First-principles data

With DFT-HSE06, we obtain for Na2ZnGeO4 (I-4) a calculated least direct gap of 4.46 eV.
With DFT-HSE06, we obtain for Ta2O5 (Fm-3m, no. 225) a calculated least direct gap of 4.76 eV, a calculated band gap with spin-orbit coupling of 4.70 eV, a density of 6.54 g/cm³ and an energy above competing phases of 12 meV/atom. Measurements on Ta2O5 (Amm2) find a band gap of 4.0 eV (powder, diffuse reflectance). Measurements on Ta2O5 (orthorhombic) find a density of 8.02 g/cm³ (theoretical density). Measurements on Ta2O5 (phase not stated) find a band gap of 3.9 eV.
Calculations on CuP3O8 (P-1, no. 2) with DFT-HSE06 yield a calculated least direct gap of 3.37 eV.
Calculations on Cs4Li2MgHfAs4 (I-42m, no. 121) with DFT-HSE06 yield a calculated least direct gap of 2.06 eV and a calculated band gap with spin-orbit coupling of 1.62 eV.
Calculations on CuCrO4 (P-1, no. 2) with r2SCAN+U+rVV10 yield a calculated least direct gap of 1.79 eV.
Calculations on HfGe2MoTe3O2F16 (P1, no. 1) with DFT-HSE06 yield a calculated least direct gap of 2.85 eV.
With DFT-HSE06, we obtain for K2TaVN4 (Pbca, no. 61) a calculated least direct gap of 2.22 eV and a calculated band gap with spin-orbit coupling of 2.22 eV.
With DFT-HSE06, we obtain for LaAuO2 (R-3m, no. 166) a calculated least direct gap of 3.83 eV and a calculated band gap with spin-orbit coupling of 3.45 eV.
Calculations on NaMgWN3 (Pca21, no. 29) with DFT-HSE06 yield a calculated least direct gap of 3.82 eV.
With DFT-HSE06, we obtain for LiSrBiMoO6 (R3, no. 146) a calculated least direct gap of 3.15 eV and a calculated band gap with spin-orbit coupling of 2.82 eV.
Calculations on Li2Ca4SiTe3 (Pmmn) with DFT-HSE06 yield a calculated least direct gap of 1.34 eV and a calculated band gap with spin-orbit coupling of 1.28 eV.
Calculations on SrCu7Mn4AlGe3Se16 (P1, no. 1) with DFT-HSE06 yield a calculated least direct gap of 1.38 eV, a density of 4.95 g/cm³ and an energy above competing phases of 45 meV/atom.
With r2SCAN+rVV10, we obtain for Mg3GeTe (P4/nmm) a calculated least direct gap of 1.10 eV.
Calculations on double perovskite Ba2InNbO6 with DFT-HSE06 yield a calculated least direct gap of 5.17 eV and a calculated band gap with spin-orbit coupling of 5.12 eV.
With DFT-HSE06, we obtain for PbLu2S4 (Fd-3m, no. 227) a calculated least direct gap of 2.77 eV.
Calculations on CsRbNaFeF6 (F-43m, no. 216) with r2SCAN+U yield a calculated least direct gap of 3.97 eV.